Within vdW-DF3-opt1, TaF4 in I4/mmm, No. 139 (-3% biaxial strain in the (001) plane) is found to have a N(E) within ~0.2 eV of EF of 0.557 states/eV per atom, a strain energy per atom of 28.80 meV atom⁻¹ and an average in-plane stress (tensile positive) of -13.05 GPa.
Zr3VP4 in P3m1, No. 156 was studied in r2SCAN, where its volume equals 17.4 Å3/atom.
VTi2W3 in P4/mmm, No. 123 was studied in PBEsol, where its volume equals 15.1 Å3/atom.
When unstrained ScAlO3 (Pnma) is measured, the volume is 9.30 Å³/atom (293 K, diffraction). Within LDA, ScAlO3 in P21/m (-3% biaxial strain in the (100) plane) is found to have a volume of 11.1 Å3/atom.